Computed values

PET-OMat-S (machine-learned potential) run on TiMnMo (Imma) finished: energy of formation = -0.12 eV per atom
r2SCAN meta-GGA run on NaBeAs (No. 129) finished: energy of formation = -0.52 eV per atom
r²SCAN+SOC run on LaAg2HgSi (No. 107) finished: energy of formation = -0.39 eV per atom
HSE06 hybrid DFT run on Sc6BiAs2Se3 (No. 12) finished: energy of formation = -1.56 eV per atom
r2SCAN meta-GGA run on EuGe2 (No. 139) finished: energy of formation = -0.33 eV per atom
HSE06 hybrid DFT run on Sc3ZnAlIn (No. 139) finished: energy of formation = -0.46 eV per atom
WC run on TaPt (No. 63) (remark: doubtful: it includes the strain energy of another functional's geometry) finished: energy of formation = -0.57 eV per atom
rSCAN run on ordered TiSi0.5Sn0.5 (No. 119) (remark: doubtful: it includes the strain energy of another functional's geometry) finished: energy of formation = -0.36 eV per atom
DFT-LDA run on ScPt2Zn2Ga2 (No. 166) (remark: doubtful: it includes the strain energy of another functional's geometry) finished: energy of formation = -0.71 eV per atom
DFT (PBEsol) run on B2 PdCu finished: energy of formation = -0.11 eV per atom [experiment: formation enthalpy -25.3 kJ/mol]
SevenNet-l3i5+D3(BJ) (machine-learned potential) run on MgSiN2 (Cm) finished: energy of formation = -1.20 eV per atom
DFT (PBEsol) run on VAsP (No. 12) finished: energy of formation = -0.55 eV per atom
RPA@r²SCAN run on Sr2BaAl (No. 99) (remark: doubtful: it includes the strain energy of another functional's geometry) finished: energy of formation = -0.07 eV per atom
r2SCAN meta-GGA run on TiRhCu2Al8 (No. 89) finished: energy of formation = -0.23 eV per atom
SevenNet-0 (machine-learned potential) run on YHfCu2 (No. 123) finished: energy of formation = -0.19 eV per atom
PET-OMAD-S (machine-learned potential) run on Ca4NSbTe (Cmcm) finished: energy of formation = -1.30 eV per atom
PET-OMAD-S (machine-learned potential) run on InSe (No. 140) finished: energy of formation = -0.42 eV per atom [experiment: InSe (R3m): formation enthalpy -118 kJ/mol (at 298 K)]
DFT (PBEsol) run on Li2MgZrSe4 (No. 10) finished: energy of formation = -1.31 eV per atom
PET-MAD-S 1.6 (machine-learned potential) run on Sr4Po3S (No. 221) finished: energy of formation = -1.86 eV per atom
WC run on YNbGe (P4/nmm) (remark: doubtful: it includes the strain energy of another functional's geometry) finished: energy of formation = -0.70 eV per atom
DFT-LDA run on Mg2LaCu (No. 216) finished: energy of formation = -0.07 eV per atom
HSE06 hybrid DFT run on BaBeSbH (P3m1) (remark: doubtful: it includes the strain energy of another functional's geometry) finished: energy of formation = -0.72 eV per atom
DFT (PBEsol) run on Cu3GeN (No. 221) finished: energy of formation = 0.37 eV per atom
DFT (PBEsol) run on Mg2Ge (No. 189) finished: energy of formation = -0.24 eV per atom [experiment: Mg2Ge (CaF2 type (C1), Fm-3m): formation enthalpy -115 kJ/mol, or -0.399 eV/atom (298 K)]
MS-B86bl run on Ti2NbC (No. 12) finished: energy of formation = -0.44 eV per atom
PET-OMat-S (machine-learned potential) run on La2Cu (No. 140) finished: energy of formation = -0.09 eV per atom
PET-OMat-S+D3(BJ) (machine-learned potential) run on HfSe2I2 (No. 12) finished: energy of formation = -1.03 eV per atom
HSE06 hybrid DFT run on Cs2Li3At5 (C2/m) finished: energy of formation = -1.58 eV per atom
r2SCAN meta-GGA run on Hf5Zn (No. 189) finished: energy of formation = 0.01 eV per atom
MACE-MPA-0+D3(BJ) (machine-learned potential) run on ordered Hf0.25Ti0.25Zr0.5S1.5Se0.5 (No. 8) finished: energy of formation = -1.51 eV per atom
r2SCAN meta-GGA run on Cs6Ag3AuI2 (No. 107) finished: energy of formation = -0.63 eV per atom
r²SCAN+rVV10 run on LaNi2B2C (No. 139) finished: energy of formation = -0.50 eV per atom